Computed values

Task: estimate the DFT-PBE result for NaBa4Sb3O12 [Im-3m].
Answer: static k value 32.9
Measurements on it find a static permittivity of 14.8 (cubic, at 1 MHz).

Q: What does LAK give for perovskite europium titanate [Pm-3m]?
A: The spin moment of europium is 6.72 μB.

Task: estimate the r2SCAN+D3 result for antimony telluroiodide (SbTeI) [C2/m].
Answer: atomic volume 35.8 A^3/atom
Experiment gives it a volume of 34.63 Å³/atom (diffraction).

Q: What does optB88-vdW give for orthorhombic barium orthosilicate?
A: The calculated Eg^dir is 4.95 eV.

Task: estimate the vdW-DF3-opt2 result for NaClO3 [P213].
Answer: atomic volume 13.9 A^3/atom
In the lab, it shows a volume of 14.18 Å³/atom (diffraction).

Task: estimate the DFT-PBE result for Fe₂GaMn [Fm-3m].
Answer: spin moment of iron 0.00 μB and spin moment of manganese 2.30 μB

Task: estimate the HSEsol result for rock salt potassium bromide [Fm-3m].
Answer: stiffness matrix element C33 37.8 GPa, stiffness matrix element C44 5.3 GPa and stiffness matrix element C66 5.3 GPa
Experiment gives KBr (Fm-3m) a C44 of 5.07 GPa (cubic, single crystal, 298 K).

Task: estimate the r2SCAN with spin-orbit coupling result for Ba2V2Te2O11 [P21/m] (on the r2SCAN structure).
Answer: calculated bandgap 3.54 eV

Task: estimate the r2SCAN+rVV10 result for Sr2CuO2Cl2 [I4/mmm].
Answer: spin moment of copper 0.50 μB
In the lab, it shows an ordered moment of 0.34 μB (K2NiF4 type, single crystal, for Cu, 10 K, neutron diffraction).

Q: What does LAK give for Sn2P2S6 [Pc] (remark: it relaxed far from the starting structure)?
A: The formation energy is -0.44 eV per atom.

Q: What does vdW-DF2 give for alpha-lithium iridate [C2/m]?
A: The spin moment of iridium is 0.00 μB.
Measurements on it find an ordered moment of 0.4 μB (for Ir, 5.9 K, neutron powder diffraction).

Q: What does vdW-DF2 give for lithium tetraborate (Li₂B₄O₇) [I4₁cd]?
A: The shear modulus of a randomly oriented polycrystal is 42.3 GPa, the isotropic Young's modulus is 95.0 GPa, the isotropic Poisson ratio ν is 0.124, the stiffness matrix element C11 is 125 GPa, the stiffness matrix element C12 is 5.4 GPa and the stiffness matrix element C13 is 26.6 GPa.
Experiment gives Li2B4O7 (I41cd) a C11 of 130.9 GPa (tetragonal), a C12 of 1.5 GPa (tetragonal) and a C13 of 30 GPa (single crystal).

Q: What does SCAN give for cadmium silicon phosphide (CdSiP₂) [I-42d]?
A: The a is 5.665 Å and the c lattice constant is 10.491 Å.
When it is measured, a = 5.678, c = 10.431 Å (chalcopyrite, 298 K).

Task: estimate the PBE0 result for spinel silver molybdate (remark: the highest of several).
Answer: ωLO(Γ) 899 cm-1

Task: estimate the r2SCAN+rVV10 result for molybdite (molybdenum trioxide) (remark: the highest of several in any direction).
Answer: ωLO(Γ) 1061 cm-1

Task: estimate the BLYP result for K2EuSiSe5 [P21/c].
Answer: spin moment of europium 6.83 μB

Q: What does LAK give for aluminum iodide (AlI₃) [P2₁/c]?
A: The a is 9.753 Å, the b lattice parameter is 6.193 Å, the c lattice constant is 12.101 Å and the lattice parameter β is 107.95 deg.

Task: estimate the RPA result for cubic perovskite barium zirconate (structure from r2SCAN relaxation).
Answer: cohesive energy E_coh 6.61 eV per atom

Task: estimate the B3LYP result for cubic calcium titanate.
Answer: atomic volume 11.6 A^3/atom
When CaTiO3 (Pnma) is measured, the volume is 11.17 Å³/atom (298 K, diffraction).

Q: What does r2SCAN+D3, with HSE06's ε∞ give for orthorhombic copper germanate?
A: The static k value is 6.7.

Q: What does DFT-PBE give for Co2TiGa [Fm-3m]?
A: The formation energy is -0.52 eV per atom.
Experimentally, it has a formation enthalpy of -217 kJ/mol, or -0.562 eV per atom (give or take 0.027, at 298 K, by direct synthesis calorimetry).

Task: estimate the SCAN result for CuNb₃O₈ [P2₁/c].
Answer: formation energy -2.59 eV per atom

Task: estimate the PBE+D3 result for cubic zinc sulfide.
Answer: atomic volume 19.4 A^3/atom
In the lab, it shows a volume of 19.84 Å³/atom (diffraction).

Q: What does PBE+D3 give for cubic spinel cadmium chromite (remark: without LO-TO splitting)?
A: The highest optical phonon frequency at Γ is 659 cm-1.
When it is measured, the highest zone-centre phonon is 647 cm⁻¹ (cubic spinel, single crystal, 290 K, Raman scattering).